Simulation summary

crystal & symmetry & system & functional & remark & result & experiment \\
\hline
trigonal ordered InSe₀.₅S₀.₅ & No. 156 & - & r2SCAN+rVV10 & - & ρ_calc 4.39 g cm⁻³; decomposition energy (negative if stable) 159 meV per atom; cohesive energy per atom 3.29 eV/atom & - \\
monoclinic Hf₂Fe₇ & No. 12 & - & r2SCAN meta-GGA & - & ρ_calc 10.07 g cm⁻³; decomposition energy (negative if stable) 32 meV per atom; cohesive energy per atom 5.18 eV/atom; total density of states (TDOS) at EF 0.54 per eV per atom & - \\
monoclinic Hf₃Zr₂N₄ & No. 12 & P at an interstitial site & r2SCAN meta-GGA & - & interstitial phosphorus binding energy 0.91 eV; effective volume of one added phosphorus atom 14.0 Å³; difference in total cell magnetic moment (with minus without one interstitial P atom) 0.00 Bohr magnetons & - \\
monoclinic Ca₂GaReO₆ & No. 14 & - & r2SCAN meta-GGA & - & net magnetic moment μ 0.20 μ_B/atom & - \\
Ba2SiSe4 & P21/m & - & r2SCAN+rVV10 & - & ρ_calc 4.89 g cm⁻³; decomposition energy (negative if stable) -83 meV per atom; cohesive energy per atom 4.59 eV/atom & density 4.9 g/cm³ (monoclinic, calculated from X-ray cell) \\
tetragonal NdBiOS₂ & No. 129 & - & HSE06 hybrid DFT & 4f levels left out & calculated direct gap Eg^dir 1.19 eV & - \\
orthorhombic TmPtGa(210) slab & No. 62 & - & RPBE & - & RPBE molecular adsorption energy of N₂ -0.20 eV & - \\
zincblende Ge₀.₅Si₀.₅ & - & substitutional Cr on the Si site & the study of a defect (r2SCAN, against HSE06's band edges) & - & defect formation energy at mid-gap under the most favorable growth conditions 2.72 eV & - \\
V2GaC & P63/mmc & (10-10) surface & RPBE & on (10−10), nearest to V & dissociative adsorption barrier of gas-phase N₂ (RPBE) 1.25 eV; ΔE‡(N₂* dissociation, RPBE) 1.63 eV; N₂ dissociation TS energy (RPBE) 1.25 eV; RPBE energy of N₂ fragments coadsorbed on neighboring sites -0.78 eV & - \\
monoclinic Cr₅S₈ & No. 12 & - & r2SCAN meta-GGA & - & elongation of the equilibrium crystal shape 1.33; flatness of the Wulff polyhedron 1.02; dominant facet family's share of the equilibrium crystal shape (ECS) area 63 %; mean specific surface energy of the Wulff polyhedron 0.61 J/m2; ΔEf (5 nm particle) -0.882 eV/atom; equilibrium morphology sphericity 0.85 & - \\
Ta8Sn & Immm & - & r2SCAN meta-GGA & - & elongation of the equilibrium crystal shape 1.1; flatness of the Wulff polyhedron 1; dominant facet family's share of the equilibrium crystal shape (ECS) area 28 %; mean specific surface energy of the Wulff polyhedron 2.32 J/m2; ΔEf (5 nm particle) 0.321 eV/atom; equilibrium morphology sphericity 0.95 & - \\
monoclinic Mn₅O₈ & No. 12 & - & HSE06 hybrid DFT & - & maximum on-site magnetic moment 4.13 Bohr magnetons; Js 0.00 T; energy by which FM order is favored over the best competing order -17 meV per magnetic atom & ordered moment 2.4 μB (for Mn, 9 K, neutron powder diffraction) \\
cubic ordered In₀.₇₅Ga₀.₂₅Sb & No. 215 & - & HSE06+D3 & - & formation energy per atom -0.13 eV/atom & - \\
InN & - & - & r2SCAN meta-GGA & - & formation energy per atom -0.10 eV/atom & formation enthalpy -4.8 kcal/mol (298 K) \\
hexagonal Zr₂InN(0001) slab & No. 194 & slab: large & BEEF-vdW, on RPBE's structures & - & CO adsorption energy (BEEF-vdW) -2.74 eV & - \\
monoclinic Sr₃MgV₁₂O₃₂ & No. 12 & - & r2SCAN+U & - & G-modulus 37 GPa; Young's modulus of elasticity 93 GPa & - \\
tetragonal Sr₂Nb₅O₉ & No. 123 & - & r2SCAN, harmonic & - & softest optical mode frequency at the Γ point (r2SCAN, negative for an unstable mode) 67 cm^-1; ω_max(Γ) (r2SCAN, no LO-TO splitting) 703 cm^-1; min. cell-doubling phonon freq. (r2SCAN, imaginary as negative) -32 cm^-1; r2SCAN most negative phonon frequency (0 if no imaginary modes) -32 cm^-1; maximum phonon frequency (r2SCAN) 745 cm^-1 & - \\
CdIn2S4 & Fd-3m & - & r2SCAN meta-GGA & - & G-modulus 24 GPa; Young's modulus of elasticity 66 GPa & - \\
monoclinic NaCuTe₂ & No. 14 & - & HSE06 hybrid DFT & - & calculated electronic band gap 0.69 eV & - \\
orthorhombic ordered Mg₀.₅Cd₀.₅Se & No. 33 & - & r2SCAN+rVV10 & - & smallest principal effective mass of holes 1.55 m₀; mh* along the heaviest direction 1.59 m₀; depth of the highest opposite-spin valence state below the valence band maximum 0.00 eV; VB1–VB2 splitting at the VBM 0.01 eV & - \\
monoclinic Y₂NiZn(101̄) slab & No. 11 & - & the study of adsorption in HSE06 (starting from r2SCAN's structures) & - & E_ads(H) from HSE06 -0.91 eV; energy of adsorption of CH₃ from the Heyd–Scuseria–Ernzerhof (HSE06) functional 0.07 eV; atomic hydrogen adsorption energy minus CH₃ adsorption energy with the HSE06 hybrid functional -0.97 eV & - \\
Lu5Ga3 & P63/mcm & - & r2SCAN, harmonic & - & softest optical mode frequency at the Γ point (r2SCAN, negative for an unstable mode) -44 cm^-1; ω_max(Γ) (r2SCAN, no LO-TO splitting) 177 cm^-1; min. cell-doubling phonon freq. (r2SCAN, imaginary as negative) -40 cm^-1; r2SCAN most negative phonon frequency (0 if no imaginary modes) -44 cm^-1; maximum phonon frequency (r2SCAN) 177 cm^-1 & - \\
TiSi2-type TiGe₂(101) slab & - & - & DFT-LDA & - & specific surface energy 1.69 J/m2 & - \\
γ-Er₂Si₂O₇(100) slab & - & - & r2SCAN meta-GGA & - & specific surface energy 1.29 J/m2 & - \\